DFT results

crystal, space group, method, remark, result, experiment
Na4P2S6, C2/m, HSE06, -, calculated least direct gap 4.20 eV, -
BiRbTe2, R-3m, HSE06, -, calculated least direct gap 1.80 eV; calculated band gap with spin-orbit coupling 0.79 eV, -
AlAgP2S6, C2, HSE06, -, calculated least direct gap 3.17 eV, -
SrTi(PO4)2, C2/c, HSE06, -, calculated least direct gap 4.56 eV; calculated band gap with spin-orbit coupling 4.56 eV, "SrTi(PO4)2 (phase not stated): optical gap = 3.6 eV (UV absorption edge, UV-Vis absorption)"
α-TiY2O5, -, PBEsol, -, calculated least direct gap 3.55 eV, -
Cu2CaS2, P-3m1, HSE06, -, calculated least direct gap 2.42 eV, -
CoSb2-type RhP2, -, HSE06, -, calculated least direct gap 1.15 eV; calculated band gap with spin-orbit coupling 0.82 eV, "optical gap = 1.0 eV (powder, 298 K, approximate, diffuse reflectance)"
CdIn2SnAs4, I-42m, HSEsol, -, calculated least direct gap 0.33 eV; calculated band gap with spin-orbit coupling 0.23 eV; density 5.73 g/cm³; energy above competing phases 1 meV/atom, -
Zn5Te4Se, I-4, HSE06, -, calculated least direct gap 2.29 eV, -
Zn3Rb2S4, Ibam, HSE06, -, calculated least direct gap 3.74 eV; calculated band gap with spin-orbit coupling 3.72 eV; density 3.72 g/cm³; energy above competing phases -21 meV/atom, -
Mg3LaSb3, P63/mmc, r2SCAN+rVV10, -, calculated least direct gap 1.41 eV, -
GaInCu2SeS3, P1, HSE06, -, calculated least direct gap 1.50 eV, -
Mg3SrSiN4, I41/a, HSE06, -, calculated least direct gap 4.11 eV; calculated band gap with spin-orbit coupling 3.76 eV, band gap = 3.9 eV (approximate)
FeSi-type RuGe, -, HSE06, -, calculated least direct gap 0.70 eV; calculated band gap with spin-orbit coupling 0.52 eV, "band gap = 0.15 eV (B20 cubic, ceramic, electrical resistivity)"
AlNdGe2O7, P21/c, HSE06, 4f levels left out, calculated least direct gap 5.69 eV, -
CuCsO, I4/mmm, HSE06, -, calculated least direct gap 2.48 eV; calculated band gap with spin-orbit coupling 2.48 eV; density 4.70 g/cm³; energy above competing phases 6 meV/atom, -